Simulation summary

| Crystal | Space group | System | Functional | Remark | Result | observed |
|---|---|---|---|---|---|---|
| PtIn2 | Fm-3m | - | PBEsol | without LO-TO splitting | highest zone-center phonon 139 cm⁻¹ | - |
| rhombohedral NaAsNF | No. 160 | - | r2SCAN | - | hole mass (harmonic mean over directions) 1.299 m_e | - |
| tetragonal In$_3$SbP$_2$ | No. 119 | (110) in-plane biaxial strain of -1.5%, no out-of-plane cell relaxation | WC | - | lowest optical phonon at the zone centre (negative if imaginary) 32.33 cm⁻¹ | - |
| InGa3O6 | Cm | +4.5% biaxial strain in the (001) plane | PBE | - | calculated smallest direct gap 0.996 eV | In0.5Ga1.5O3 (alloy, monoclinic beta-Ga2O3 type (dominant), C2/m): band gap 4.55 eV (film) |
| hexagonal Be$_2$YN$_2$Cl | No. 187 | - | HSE06@PBE | - | calculated band gap 2.36 eV | - |
| MoSn3S8 | R-3m | -1.2% biaxial strain in the (11-20) plane | MACE-MPA-0 (machine-learned potential) | - | volume 22.9 Å³ per atom | - |
| trigonal Y$_2$Al$_3$BN$_6$ | No. 156 | - | PBE | - | calculated band gap 1.96 eV | - |
| monoclinic Mn$_4$HgO$_8$ | No. 12 | - | PBE | - | largest spin moment on one atom 2.715 μB | - |
| Sr2HfSnO6 | I4/m | -1.5% biaxial strain in the (001) plane | PBEsol | - | volume 13.1 Å³ per atom | - |
| tetragonal Ni$_8$Pb$_2$Sb | No. 123 | - | PBE | - | lattice constant a 3.815 Å; lattice constant c 10.84 Å | - |
| LaLuO3 | P3m1 | +2.4% biaxial strain in the (0001) plane | MACE-MPA-0 (machine-learned potential) | without LO-TO splitting | highest zone-center phonon 501 cm⁻¹ | - |
| orthorhombic copper cobalt tin selenide | No. 42 | shear strain of +2.25% between the [100] and [010] directions | LDA | - | magnetic moment 0.00 μB per atom | - |